## KNaIn7 (P3m1)
DFT (PBE) results
density: 5.294 g/cm³
mean distance to the nearest neighbour: 3.194 Å
lattice constant a: 6.817 Å
lattice constant c: 6.748 Å
mean distance from the In site to its first shell of neighbours: 3.307 Å

## WSbO4 (I41/a)
DFT (PBEsol) results
density: 8.067 g/cm³
mean distance to the nearest neighbour: 1.940 Å
lattice constant a: 5.234 Å
lattice constant c: 11.11 Å
mean distance from the Sb site to its 8 nearest neighbours: 2.395 Å

## SiPb (P63mc)
DFT (PBE) results
density: 6.360 g/cm³
mean distance to the nearest neighbour: 2.708 Å
lattice constant a: 4.419 Å
lattice constant c: 7.264 Å
mean distance from the Pb site to its 4 nearest neighbours: 2.712 Å

## Cs2HgCl4 (cesium tetrachloromercurate) (P21)
DFT (PBEsol) results
density: 4.036 g/cm³
mean distance to the nearest neighbour: 2.758 Å
lattice constant a: 7.428 Å
lattice constant b: 7.361 Å
lattice constant c: 9.719 Å
β of the conventional cell: 109.6 °

## TiSSe (P3m1)
PBE+D3(BJ) results
density: 4.544 g/cm³
mean distance to the nearest neighbour: 2.450 Å
lattice constant a: 3.417 Å
lattice constant c: 5.744 Å
mean distance from the Ti site to its 6 nearest neighbours: 2.476 Å

## tin lead silicide SnPbSi (P3m1)
DFT (r2SCAN) results
density: 6.124 g/cm³
mean distance to the nearest neighbour: 2.666 Å
lattice constant a: 4.245 Å
lattice constant c: 24.60 Å
mean distance from the Pb site to its 4 nearest neighbours: 3.069 Å

## L12 Pt3Zn
DFT (PBEsol) results
density: 18.58 g/cm³
mean distance to the nearest neighbour: 2.740 Å
lattice constant a: 3.874 Å
mean distance from the Zn site to its 12 nearest neighbours: 2.740 Å
experiment: a = 3.893 Å (AuCu3 I type (L1_2))

## zirconium tungsten hafnium silicide Zr2WHfSi4 (Pm)
DFT (LDA) results
density: 8.555 g/cm³
mean distance to the nearest neighbour: 2.528 Å
lattice constant a: 5.124 Å
lattice constant b: 3.743 Å
lattice constant c: 6.652 Å
β of the conventional cell: 91.38 °

## Sb3InO4Se2 (Amm2)
DFT (PBEsol) results
density: 7.037 g/cm³
mean distance to the nearest neighbour: 2.340 Å
lattice constant a: 5.239 Å
lattice constant b: 5.240 Å
lattice constant c: 12.07 Å
mean distance from the Sb site to its 4 nearest neighbours: 2.195 Å

## tin zinc oxide SnZnO2 (P-4m2)
DFT (PBE) results
density: 5.718 g/cm³
mean distance to the nearest neighbour: 2.103 Å
lattice constant a: 3.486 Å
lattice constant c: 5.163 Å
mean distance from the Sn site to its 4 nearest neighbours: 2.329 Å

## ordered Hf0.75Zr0.25O2 (P-4m2)
DFT (r2SCAN) results
density: 9.472 g/cm³
mean distance to the nearest neighbour: 2.057 Å
lattice constant a: 3.571 Å
lattice constant c: 10.37 Å
mean distance from the Zr site to its 4 nearest neighbours: 2.067 Å

## Pd-Bi compound PdBi (P63/mmc)
DFT (PBE) results
density: 11.25 g/cm³
mean distance to the nearest neighbour: 2.879 Å
lattice constant a: 4.321 Å
lattice constant c: 5.756 Å
mean distance from the Pd site to its 8 nearest neighbours: 2.880 Å
experiment: density 11.88 g/cm³ (sobolevskite, X-ray density), a = 4.23, c = 5.69 Å (diffraction)

## ordered ZrS0.2Se1.8 (P3m1)
PBE+D3(BJ) results
density: 5.510 g/cm³
mean distance to the nearest neighbour: 2.668 Å
lattice constant a: 3.729 Å
lattice constant c: 30.01 Å
mean distance from the Zr site to its 6 nearest neighbours: 2.673 Å

## InB3N4 (Imm2)
r2SCAN+rVV10 results
density: 3.807 g/cm³
mean distance to the nearest neighbour: 1.521 Å
lattice constant a: 2.680 Å
lattice constant b: 12.94 Å
lattice constant c: 5.115 Å
mean distance from the In site to its 3 nearest neighbours: 1.881 Å

## HfSnSe4 (P-3m1)
PBE+D3(BJ) results
density: 6.782 g/cm³
mean distance to the nearest neighbour: 2.695 Å
lattice constant a: 3.773 Å
lattice constant c: 12.18 Å
mean distance from the Se site to its 3 nearest neighbours: 2.695 Å

## K2InCoF6 (Fm-3m)
DFT (PBE) results
density: 3.768 g/cm³
lattice constant a: 8.641 Å

## ordered Hf0.5Ti0.5Si (R-3m)
DFT (PBE) results
density: 6.598 g/cm³
mean distance to the nearest neighbour: 2.585 Å
lattice constant a: 3.779 Å
lattice constant c: 17.25 Å
mean distance from the Si site to its 6 nearest neighbours: 2.614 Å

## rock-salt indium nitride (Fm-3m), uniaxially strained by -1.6% along [001]
DFT (PBE) results
density: 8.244 g/cm³
mean distance to the nearest neighbour: 2.316 Å
shortest distance from In to its first shell of neighbours: 2.316 Å
longest distance from In to its first shell of neighbours: 2.367 Å
mean transverse strain: 0.527 %
experiment: unstrained InN (P63mc): density 6.81 g/cm³ (298 K)

## Cr-Co-Pb compound Cr2CoPb (Fm-3m)
DFT (PBE) results
density: 9.511 g/cm³
mean distance to the nearest neighbour: 2.758 Å
lattice constant a: 6.370 Å
mean distance from the Pb site to its 8 nearest neighbours: 2.758 Å

## antiperovskite ZnCo3C
DFT (PBE) results
density: 8.113 g/cm³
mean distance to the nearest neighbour: 2.021 Å
lattice constant a: 3.733 Å
mean distance from the Zn site to its 12 nearest neighbours: 2.640 Å

## Ga4Al2P3As3 (P3m1)
DFT (PBE) results
density: 4.050 g/cm³
mean distance to the nearest neighbour: 2.421 Å
lattice constant a: 3.964 Å
lattice constant c: 19.60 Å
mean distance from the Ga site to its 4 nearest neighbours: 2.437 Å

## Ir3VO8 (Cmmm)
DFT (PBE) results
density: 9.725 g/cm³
mean distance to the nearest neighbour: 1.954 Å
lattice constant a: 6.422 Å
lattice constant b: 6.427 Å
lattice constant c: 6.251 Å
mean distance from the Ir site to its 6 nearest neighbours: 2.004 Å

## ordered Hf0.25Zr0.75O2 (Immm)
DFT (PBE) results
density: 6.183 g/cm³
mean distance to the nearest neighbour: 2.104 Å
lattice constant a: 6.512 Å
lattice constant b: 6.914 Å
lattice constant c: 6.922 Å
mean distance from the Zr site to its 6 nearest neighbours: 2.117 Å

## ordered Ta0.4Nb0.6P (R-3m)
DFT (r2SCAN) results
density: 8.111 g/cm³
mean distance to the nearest neighbour: 2.495 Å
lattice constant a: 3.585 Å
lattice constant c: 43.89 Å
mean distance from the P site to its 6 nearest neighbours: 2.537 Å